1. PbZnSSe in P3m1, +3% uniaxial strain along [0001], other dimensions held: LDA (remark: without LO-TO splitting) highest optical phonon frequency at Γ 306 1/cm
2. Zn8S4Te3Se in P3m1: PET-OMat-S (machine-learned potential) (remark: without LO-TO splitting) highest optical phonon frequency at Γ 290 1/cm
3. TiTaNbN3 in Imm2: PET-OMat-S (machine-learned potential) (remark: without LO-TO splitting) highest optical phonon frequency at Γ 565 1/cm
4. sudovikovite (PtSe2): rev-vdW-DF2 (remark: without LO-TO splitting) highest optical phonon frequency at Γ 213 1/cm
5. Au3NbS2Te2 in Cmm2: PET-OMat-S (machine-learned potential) (remark: doubtful: it relaxed to a cell whose proportions differ from the given one's by over 8%; without LO-TO splitting) highest optical phonon frequency at Γ 364 1/cm
6. ordered Sc0.5In0.5N in R-3m, -1.5% uniaxial strain along [0001]: GGA-PBE (remark: without LO-TO splitting) highest optical phonon frequency at Γ 570 1/cm
7. FeCoMn2 in Fm-3m: MACE-MPA-0 (machine-learned potential) (remark: without LO-TO splitting) highest optical phonon frequency at Γ 233 1/cm
8. RuNiAl2 in P4/mmm, +0.8% uniaxial strain along [001]: GGA-PBE (remark: without LO-TO splitting) highest optical phonon frequency at Γ 365 1/cm
9. cubic Ba2BiTaO6 in Fm-3m, -0.75% uniaxial strain along [001]: GGA-PBE (remark: without LO-TO splitting) highest optical phonon frequency at Γ 782 1/cm
10. YPtSb in F-43m, -2% biaxial strain in the (001) plane: r²SCAN+SOC (remark: without LO-TO splitting) highest optical phonon frequency at Γ 198 1/cm
11. ordered Ge0.75Si0.25 in P-4m2, -3% biaxial strain in the (100) plane: GFN1-xTB (tight binding) (remark: without LO-TO splitting) highest optical phonon frequency at Γ 351 1/cm
12. TaSiC2 in P63mc: GGA-PBE (remark: without LO-TO splitting) highest optical phonon frequency at Γ 713 1/cm
13. ordered CdSe0.5Te0.5 in R3m: Stillinger-Weber (force field) (remark: without LO-TO splitting) highest optical phonon frequency at Γ 242 1/cm
14. TiSiO4 in Cmmm: r²SCAN+D3(BJ) (remark: without LO-TO splitting) highest optical phonon frequency at Γ 884 1/cm
15. ordered Hf0.5Zr0.5S2, two-dimensional (2D) nanosheet, +1.6% uniaxial strain along a shortest lattice vector: GGA-PBEsol (remark: without LO-TO splitting) highest optical phonon frequency at Γ 330 1/cm
16. LiCuO2 in C2/m, at 2.5 GPa: PET-OMAD-S+D3(BJ) (machine-learned potential) (remark: without LO-TO splitting) highest optical phonon frequency at Γ 655 1/cm
17. AlFe3O6 in R3: SevenNet-0 (machine-learned potential) (remark: without LO-TO splitting) highest optical phonon frequency at Γ 603 1/cm
18. ordered AlP0.5Sb0.5 in R3m, at 1 GPa: GGA-PBE (remark: without LO-TO splitting) highest optical phonon frequency at Γ 413 1/cm
19. orthorhombic BaTiO3, +2.4% biaxial strain in the (100) plane, other dimensions held: revPBE (remark: without LO-TO splitting) highest optical phonon frequency at Γ 605 1/cm; vs experimental value: unstrained BaTiO3 (Amm2): highest zone-centre phonon = 532 cm⁻¹ (Raman scattering)
20. wurtzite CdS in P63mc: GGA-PBE (remark: without LO-TO splitting) highest optical phonon frequency at Γ 282 1/cm; vs experimental value: CdS (F-43m): highest zone-centre phonon = 246 cm⁻¹ (film, 4.1 nm, 100 K, in situ resonant Raman)
21. HfZrO4, sheet, -1% uniaxial strain in its plane, at right angles to a shortest lattice vector: PET-MAD-S 1.6 (machine-learned potential) (remark: without LO-TO splitting) highest optical phonon frequency at Γ 661 1/cm
22. Pb2SbNbO6 in Amm2: MACE-MPA-0 (machine-learned potential) (remark: without LO-TO splitting) highest optical phonon frequency at Γ 774 1/cm
23. Co2Ni3Si10 in R-3m: SevenNet-l3i5 (machine-learned potential) (remark: without LO-TO splitting) highest optical phonon frequency at Γ 407 1/cm
24. ordered Mg0.5Zn0.5O in Pmn21: GGA-PBE (remark: without LO-TO splitting) highest optical phonon frequency at Γ 532 1/cm